Cs2CuBr4 (Pnma): calculated and measured properties

Volume
- lab: 37.52 Å³/atom (diffraction)
- calculated, DFT (r2SCAN): 37.99 Å³/atom
- calculated, r2SCAN+U+rVV10: 36.11 Å³/atom
- calculated, r2SCAN+rVV10: 36.08 Å³/atom